First-principles data

TiSi3O8 in P3m1, No. 156 / DFT (LDA) / theoretical band gap E_g 4.10 eV
Ti2Te3S, two-dimensional (2D) nanosheet, in the Mo2Te3S lattice / DFT (PBE) / theoretical band gap E_g 0.00 eV
TiPO4 in Cmcm, No. 63, (010) plane strained biaxially by +1%, remaining dimensions unchanged / DFT (PBEsol) / theoretical band gap E_g 0.00 eV
Ag2HOI in Pnma / B3LYP / theoretical band gap E_g 2.89 eV
Sr2SiCO6 in R32, No. 155, (0001) plane strained biaxially by +3%, remaining dimensions unchanged / HSE06@PBE / theoretical band gap E_g 4.85 eV
SnGeSi2O8 in P3 / PBE0@PBE / theoretical band gap E_g 6.12 eV
AlGaN2 in P-6m2 / r2SCAN+rVV10 / theoretical band gap E_g 1.97 eV
CuAl in R-3m, No. 166, +0.5% isotropic strain within the (10-10) plane / DFT (LDA) / theoretical band gap E_g 0.00 eV [experimental value: unstrained CuAl (C2/m): band gap 0 eV (metallic, no gap)]
TaZrCN in Pmm2, at 4 GPa / revPBE / theoretical band gap E_g 0.00 eV
Ni2CoIn3 in Cmmm / DFT (PBEsol) / theoretical band gap E_g 0.00 eV
Ni7Co2Fe3 in Pmmm, No. 47, -2% isotropic strain within the (001) plane / DFT (PBE) / theoretical band gap E_g 0.00 eV
GeZrBi2Br2, two-dimensional (2D) nanosheet / hybrid DFT (HSE06) / theoretical band gap E_g 0.00 eV
AlBN2 in R3m, No. 160, -2% isotropic strain within the (0001) plane / HSE06@PBE / theoretical band gap E_g 4.40 eV
TiO2 in Pnma, No. 62 / PBEsol0 / theoretical band gap E_g 5.26 eV [experimental value: TiO2 (phase not stated): band gap 3.2 eV (bulk)]
ZnCdSSe in P3m1, No. 156, -0.75% isotropic strain within the (0001) plane / PBEsol+D3 / theoretical band gap E_g 0.65 eV [experimental value: Cd0.5Zn0.5S0.5Se0.5 (wurtzite, P63mc): band gap 2.45 eV (film, 300 K, optical transmission)]
low quartz (SiO2), (0001) plane strained biaxially by +2%, remaining dimensions unchanged / DFT (PBE) / theoretical band gap E_g 5.54 eV [experimental value: unstrained SiO2 (quartz, P3121): band gap 9.0 eV (approximate)]